Calculated properties

crystal, symmetry, method, magnetic moment per atom [Bohr magnetons per atom], experiment
MnSn(BO3)2, R-3, r2SCAN+U, 0.00, "saturation moment per atom 0.502 μB (powder, in a saturating field, 1.8 K, saturation magnetization in fields up to 14 T)"
Zn2NiO4, Imma, r2SCAN+U, 0.00, -
tetragonal Ti4O5 (titanium oxide), "I4/m, No. 87", DFT (r2SCAN), 0.00, -
orthorhombic ScCoSi (scandium cobalt silicide), "Pnma, No. 62", DFT (r2SCAN), 0.00, -
TiNb4S8, P63/mmc, DFT (r2SCAN), 0.01, -
triclinic Mn2CrO5 (manganese chromium oxide), "P-1, No. 2", DFT (r2SCAN), 0.50, -
tetragonal EuNi2Ge2 (europium nickel germanide), "I4/mmm, No. 139", DFT (r2SCAN), 0.00, -
tetragonal La2NiAl4Ge2 (lanthanum nickel aluminum germanide), "I4/mmm, No. 139", DFT (r2SCAN), 0.11, -
orthorhombic copper(II) pyrovanadate, "Fdd2, No. 43", DFT (r2SCAN), 0.00, -
pyrochlore Lu2V2O7, -, r2SCAN+U, 0.18, "net moment 0.176 μB/atom (at 5 K, by magnetisation measurements, on a polycrystal)"
Ba3MgRu2O9, P63/mmc, DFT (r2SCAN), 0.00, -
monoclinic NaAg2RuBr8 (sodium silver ruthenium bromide), "P2/m, No. 10", r2SCAN+rVV10, 0.00, -
NaTcCl5, C2/c, r2SCAN+rVV10, 0.00, -
orthorhombic TiTaO4 (titanium tantalum oxide), "Cmmm, No. 65", DFT (r2SCAN), 0.15, -
double perovskite Ca2CoReO6, -, r2SCAN+U, 0.20, -
triclinic RuP3O9, "P-1, No. 2", DFT (r2SCAN), 0.00, -
tetragonal V2Te (vanadium telluride), "P4/nmm, No. 129", r2SCAN+rVV10, 0.00, -
tetragonal YZrSb (yttrium zirconium antimonide), "I4/mmm, No. 139", r2SCAN+rVV10, 0.11, -
tetragonal Sr3Cu2O4Br2, "I4/mmm, No. 139", r2SCAN+rVV10, 0.00, -
monoclinic YCrI6 (yttrium chromium iodide), "C2, No. 5", r2SCAN+U+rVV10, 0.38, -
Ruddlesden-Popper Ba2RuO4, -, DFT (r2SCAN), 0.29, -
rhombohedral Ni(OH)F, "R3m, No. 160", r2SCAN+U+rVV10, 0.00, -
hexagonal GdPtAs (gadolinium platinum arsenide), "P63/mmc, No. 194", DFT (r2SCAN), 2.36, -
monoclinic Eu2Br5 (europium bromide), "P21/m, No. 11", r2SCAN+rVV10, 1.86, -
orthorhombic Ca4Mn2O7 (calcium manganese oxide), "Cmce, No. 64", r2SCAN+U, 0.00, -
rhombohedral Ca3Gd4O9 (calcium gadolinium oxide), "R3, No. 146", DFT (r2SCAN), 0.00, -
BaYMn2O5, P4/mmm, r2SCAN+U, 0.00, "BaYMn2O5 (P4/nmm): saturation moment per atom 0.1056 μB (powder, magnetization)"
double perovskite Ca2FeSbO6, -, r2SCAN+U, 0.00, -
CoNbTe2, Cmce, r2SCAN+rVV10, 0.00, -
rhombohedral Ba2MnB6O12, "R-3, No. 148", r2SCAN+U, 0.24, -
monoclinic Ba5ScTi4O15 (barium scandium titanium oxide), "Cm, No. 8", DFT (r2SCAN), 0.04, -
Sr(VO)2(PO4)2, Fdd2, r2SCAN+U, 0.13, -